Relaxed structures from a DFT study of Se on O's site in ZnInGaO4 (R3m)

They can include metastable forms and reference structures, such as a clean host or a free molecule. Learned potentials proposed many of the starting structures, and made any amorphous part.

A periodic cell (Ga9In9O35SeZn9, charge +2), relaxed in r2SCAN with forces of up to 0.29 eV/Å left:
63
Lattice="-4.966 -8.6013 0 4.966 -8.6013 0 -1.6553 -4.7785 8.5883" pbc="T T T"
Zn -1.652 -14.302 0.015
Zn 1.628 -8.622 0.015
Zn -3.328 -5.923 0.018
Zn -0.01 -5.731 0.007
Zn -1.503 -2.759 0.015
Zn -4.952 -8.611 0.059
Se 1.181 -12.152 0.412
O 1.657 -6.692 0.537
O -0.035 -15.321 0.595
O -1.786 -12.369 0.563
O -3.28 -9.576 0.566
O -0.111 -9.474 0.563
O 3.318 -9.513 0.594
O -1.649 -6.688 0.594
O -0.002 -3.831 0.593
O 0.351 -11.67 2.188
O 0.022 -17.215 2.536
O -1.634 -14.336 2.513
O 1.707 -14.331 2.501
Ga -1.648 -12.442 2.479
O 3.333 -11.514 2.499
Ga -3.291 -9.567 2.543
Ga 0.02 -9.555 2.48
O 1.667 -8.618 2.514
Ga 1.651 -6.687 2.481
O -0.004 -5.73 2.503
Ga 0.025 -15.301 2.552
O -3.292 -11.473 2.587
Ga 3.332 -9.573 2.551
O -1.641 -8.615 2.587
Ga -1.62 -6.722 2.572
Ga 0.045 -3.836 2.571
Ga 1.876 -12.551 2.961
O -3.337 -15.274 4.405
O -1.498 -12.352 4.39
O 0.017 -9.728 4.391
O -1.63 -18.236 4.478
O 0.08 -15.273 4.478
O -4.982 -12.409 4.519
O -3.315 -9.554 4.493
O -1.673 -6.682 4.518
O 1.688 -12.443 4.731
In -1.634 -14.302 5.375
In 1.639 -8.634 5.374
In -0.007 -17.197 5.502
In -3.276 -11.46 5.492
In -1.644 -8.634 5.491
In 0.012 -5.739 5.533
In 1.672 -14.383 5.723
In 0.013 -11.475 5.742
In 3.36 -11.457 5.723
O -1.743 -16.193 6.409
O -3.262 -13.377 6.552
O -0.048 -13.429 6.649
O -1.666 -10.504 6.626
O 1.675 -10.443 6.65
O 0.025 -7.687 6.552
O -4.915 -10.474 6.668
O -3.315 -7.707 6.664
O -1.6 -4.809 6.692
Zn -2.387 -15.826 8.156
Zn -3.388 -13.278 8.511
Zn -0.13 -7.632 8.511

A periodic cell (Ga9In9O35SeZn9, charge +3, atomic moments summing to 0.8 μB), relaxed in r2SCAN with forces of up to 0.19 eV/Å left:
63
Lattice="-4.966 -8.6013 0 4.966 -8.6013 0 -1.6553 -4.7785 8.5883" pbc="T T T"
Zn -1.463 -8.837 0.032
Zn 1.627 -8.555 0.03
Zn -1.673 -14.301 0.058
Zn 4.837 -8.74 0.078
O 0.062 -15.37 0.47
O -3.294 -9.52 0.547
O 1.612 -6.661 0.548
O -1.735 -12.353 0.557
O 0.109 -9.69 0.597
O 3.219 -9.615 0.573
O -1.553 -6.89 0.574
O 0.056 -3.802 0.576
O -1.635 -14.319 2.388
O 1.678 -14.189 2.355
O 0.09 -11.548 2.419
O 3.184 -11.52 2.384
O -0.036 -17.181 2.486
Ga 0.027 -15.239 2.454
Ga -1.651 -12.405 2.499
Ga 3.255 -9.556 2.535
Ga -3.314 -9.531 2.513
Ga -1.651 -6.687 2.507
Ga 1.637 -6.639 2.505
Ga -0.029 -3.784 2.532
O -3.323 -11.441 2.629
Ga 0.028 -9.599 2.569
O -1.631 -8.633 2.576
O 1.637 -8.558 2.552
O -0.03 -5.679 2.558
Ga 1.641 -12.42 2.898
O 0.042 -15.142 4.395
O -1.662 -18.171 4.478
O -3.314 -15.166 4.463
O -1.6 -12.393 4.453
O -5.069 -12.257 4.52
O 0.002 -9.601 4.496
O -3.377 -9.476 4.477
O -1.747 -6.604 4.459
O 1.621 -12.379 4.702
In -0.044 -17.033 5.345
In -3.267 -11.411 5.346
In -1.672 -14.247 5.511
In -1.674 -8.542 5.488
In 1.611 -8.526 5.497
In -0.051 -5.652 5.482
In 1.637 -14.288 5.683
In -0.051 -11.395 5.739
In 3.24 -11.369 5.663
O -1.69 -16.146 6.508
O -0.046 -7.56 6.539
O -1.765 -10.435 6.592
O -3.366 -7.603 6.602
O -0.076 -13.349 6.66
O -3.513 -13.147 6.69
O 1.639 -10.39 6.679
O -1.607 -4.675 6.704
O -5.022 -10.231 6.818
Zn -4.827 -11.951 8.1
Se -0.026 -17.994 8.465
Zn -1.791 -16.269 8.473
Zn -3.147 -7.619 8.535
Zn -0.018 -7.612 8.488
Zn -1.708 -10.495 8.565
